DFT results

Compound; Symmetry; System; Functional; Remark; Result; experiment
Mg2SeTe; I-42d; under biaxial strain of -0.75% in the (100) plane; HSE03; -; calculated electronic band gap 3.03 eV; -
AlI4Li; I-4; under biaxial strain of -0.5% in the (100) plane; r2SCAN+D3(BJ)-ATM; -; "ΔE vs. the undeformed cell 0.108 meV/atom; ⟨σ_∥⟩ (tension positive) -0.089 GPa"; -
BiCoTe; Pmn2_1; -; r2SCAN+rVV10; -; cell volume per atom 22.0 A^3/atom; -
STi2; P6_3/mmc; -; HSE06; without LO-TO splitting; ω_max(Γ) 372 cm-1; -
BaCaO6SnTi; F-43m; -; rigid-ion Morse (force field); -; bulk elastic modulus 162 GPa; -
IrMgTaZn; F-43m; -; PBEsol; -; lowest optical-branch frequency at the BZ center (negative for an imaginary mode) 113.2 cm-1; -
AgBaIrNi; R3m; -; MACE-MPA-0 (machine-learned potential); without LO-TO splitting; ω_max(Γ) 206 cm-1; -
La2NaO5STa; Pc; -; AM05; doubtful: it includes the strain energy of another functional's geometry; mixing enthalpy with respect to P21/c NaLa2TaO6 and P21/c NaLa2TaS6 27.07 meV/atom; -
Ag2Te4VZn; I-4; -; r2SCAN; -; cell volume per atom 30.2 A^3/atom; -
V2CrS6; P-31m; -; LDA; doubtful: it includes the strain energy of another functional's geometry; mixing enthalpy with respect to P-3m1 VS2 and P-3m1 CrS2 7.843 meV/atom; -
GePd4Si; P4mm; -; PBEsol; -; bulk elastic modulus 179 GPa; -
Ga3In2P4Sb; Imm2; -; PET-MAD-S 1.6 (machine-learned potential); -; "Voigt–Reuss–Hill shear modulus 35.41 GPa; Young's modulus (Voigt–Reuss–Hill average) 90.15 GPa; isotropic Poisson ratio (VRH) 0.273; empirical-model Hv 5.346 GPa; polycrystalline longitudinal sound velocity 4.885 km s⁻¹; transverse wave speed c_T in a polycrystalline solid 2.729 km s⁻¹"; -
CGe8Sn3; P3m1; -; LDA; -; lowest optical-branch frequency at the BZ center (negative for an imaginary mode) 31.98 cm-1; -
Al2PdPt; Fm-3m; -; WC; -; "density of states within about 0.2 eV of the Fermi energy 0.324 states/eV per atom; mean Fermi speed 9.878 10⁵ m/s"; -
CdHgSe4Zn2; Cm; uniaxial strain ∥ [100]: +1%; r2SCAN; -; lowest optical-branch frequency at the BZ center (negative for an imaginary mode) 23.65 cm-1; -
MgSiZr; P-6m2; same cell size and shape as ZrZnSi; OFR2; -; "density of states within about 0.2 eV of the Fermi energy 0.166 states/eV per atom; mean Fermi speed 4.184 10⁵ m/s"; -
AlAs5BGa3; R3m; -; GFN1-xTB (tight binding); -; cell volume per atom 21.3 A^3/atom; -
AsBrS; P2_1/m; -; PBEsol+D3(BJ); -; ΔH_f -0.49 eV/atom; -
Sb6WO12; R-3; -; r2SCAN; doubtful: two programs disagree under PBEsol; "unit cell dimension a 10.84 Å; c lattice constant 9.273 Å"; -
NbTi3Si4; Pm; -; HSEsol; -; calculated electronic band gap 0.00 eV; -
GaTiZr2; P4/mmm; same cell size and shape as Zr2TiSn; HSE12s; -; density of states within about 0.2 eV of the Fermi energy 0.828 states/eV per atom; -
AlIrNbTi; F-43m; same cell size and shape as NbIrCuAl; HISS; -; lowest optical-branch frequency at the BZ center (negative for an imaginary mode) 208.4 cm-1; -
FeCo2Ga; Fm-3m; -0.75% uniaxial strain along [111]; r2SCAN; -; "unit cell dimension a 5.663 Å; ρ_calc 8.905 g/cm^3; mean nearest-neighbor separation 2.437 Å; min. Fe–1NN distance 2.437 Å; maximum distance from Fe to its first-shell neighbors 2.457 Å; average transverse strain 0.154 %"; unstrained FeCo2Ga (Fm-3m): a = 5.737 Å
AgGa3Sc2; Pmm2; external pressure of 4 GPa; vdW-DF3-opt1; -; density of states within about 0.2 eV of the Fermi energy 0.559 states/eV per atom; -
CaMg2P2O8; R-3; -; HSE06; -; calculated electronic band gap 7.35 eV; -
AlAuNb; Cmcm; -; MACE-MPA-0 (machine-learned potential); -; cell volume per atom 16.8 A^3/atom; -
rutile-type ZrO2; P42/mnm; -; PBEsol; -; "lowest optical-branch frequency at the BZ center (negative for an imaginary mode) 114.5 cm-1; lattice thermal conductivity (κ_xx + κ_yy + κ_zz)/3 at room temperature 16.95 W/m·K; in-plane (⊥ c) lattice thermal conductivity at room temperature 14.91 W/m·K; κ_L,c(300 K) 21.02 W/m·K; mean κ_lat of the monoisotopic crystal at room temperature 17.17 W/m·K"; ZrO2 (phase not stated): thermal conductivity = 0.0195 W/(cm K), or 1.95 W/(m K) (ceramic, 298 K), thermal conductivity = 1.97 W/(m K) (crucible material)
Al3Ru6TaZr2; Cmmm; -; r2SCAN; without LO-TO splitting; ω_max(Γ) 360 cm-1; -
RbScTe2; R-3m; -; LDA; -; cell volume per atom 31.4 A^3/atom; -
Ba2Rh; Fm-3m; -; optB88-vdW; -; lowest optical-branch frequency at the BZ center (negative for an imaginary mode) 85.83 cm-1; -
CaPd2Sb; R-3m; -; HSE06; -; cell volume per atom 21.8 A^3/atom; -
AgCu4Li5; Cmmm; uniaxial strain ∥ [100]: -0.75%; LDA; -; calculated electronic band gap 0.00 eV; -